Simulation summary

SnGeSi2O8 (Cmmm, No. 65) by rigid-ion Morse (force field) => volume 9.5 A^3/atom
MnFeNi2 (I-4m2, No. 119), +3.6% biaxial strain in the (001) plane, other dimensions held by CHGNet 0.3.0 (machine-learned potential) (remark: not the ground state) => E(ε) − E(0) 18.66 meV/atom, avg. in-plane stress (+ = tension) 6.852 GPa
HfTi2N3 (I4/mmm, No. 139) by PW91 => D(E) averaged from about 0.2 eV below to about 0.2 eV above EF 0.377 states/eV per atom
ordered Cd0.75Zn0.25S (Pm, No. 6), on the lattice of Cd3ZnSe4 by r2SCAN => harmonic average of the effective mass of holes over crystal directions 0.425 m₀
Cu3In2ScO6 (P-3m1, No. 164) by MACE-MPA-0 (machine-learned potential) (remark: without LO-TO splitting) => top zone-centre optical mode 675 1/cm
Hf3SnO8 (Pmm2) by PBEsol => formation energy per atom -3.14 eV atom⁻¹
SnSi2CGe2 (P3m1, No. 156), -2% biaxial strain in the (0001) plane by LDA => calculated band gap 0.00 eV
GeH2 (P212121, No. 19) by r2SCAN+rVV10 => formation energy per atom 0.38 eV atom⁻¹
Sn2PtS5Se (P3m1, No. 156), +0.5% uniaxial strain along [0001] by LDA (remark: doubtful: it includes the strain energy of another functional's geometry) => E(ε) − E(0) 0.647 meV/atom
β-Cu2HgI4 by r2SCAN => volume 33.4 A^3/atom [measured: volume = 32.45 Å³/atom (diffraction)]
Bi3SbSe3Te3 (Cm) by r2SCAN (remark: doubtful: it includes the strain energy of another functional's geometry) => formation energy per atom -0.28 eV atom⁻¹
BN (P63/mmc, No. 194) by rVV10 => lattice parameter a 2.516 Å, density 2.248 g cm⁻³, average nearest-neighbor distance 1.452 Å, minimum first-shell distance around N 1.452 Å, distance from nitrogen to the furthest atom in its first coordination sphere 1.452 Å [measured: a = 2.51, c = 6.69 Å (hexagonal, 293 K), density = 2.27 g/cm³ (hexagonal, ceramic, sintered)]
CsAg3O2 (P-3m1) by PBE (remark: without LO-TO splitting) => top zone-centre optical mode 495 1/cm
NbP (I41md, No. 109), +3% uniaxial strain along [001] by optB88-vdW => E(ε) − E(0) 8.649 meV/atom, uniaxial stress σ (positive in tension) 5.522 GPa
MgCdGa2Al2O8 (Imm2), +2% uniaxial strain along [100] by PBEsol => calculated band gap 2.70 eV
MoSiC2 (P3m1, No. 156) by PBEsol => lattice parameter a 3.097 Å, c 10.99 Å, density 5.388 g cm⁻³, average nearest-neighbor distance 1.926 Å